Computed values

Al5 As3 Bi2 in R3m
functional: DFT-PBEsol
volume: 26.2 Å³ per atom

SnGe in P63mc, +0.5% uniaxial strain along [0001]
functional: DFT-PBEsol
volume: 28.7 Å³ per atom

Au2 O4 Sr1 in I41/a
functional: PET-OMat-S (machine-learned potential)
volume: 14.6 Å³ per atom
experiment: volume 13.88 Å³/atom (diffraction)

Cs1 Lu1 Se2 in P63/mmc
functional: MACE-MPA-0 (machine-learned potential)
volume: 31.8 Å³ per atom

La3YSc4S12 in Pm
functional: DFT-PBEsol
volume: 21.6 Å³ per atom

Cu1 Pd2 V1 in I-4m2
functional: DFT (r2SCAN)
volume: 13.8 Å³ per atom

As1 Bi1 O4 Y4 in Cmmm
functional: DFT-PBEsol
volume: 18.7 Å³ per atom

In2Ga3NAs4 in R3m
functional: PET-MAD-S 1.6 (machine-learned potential)
volume: 22.3 Å³ per atom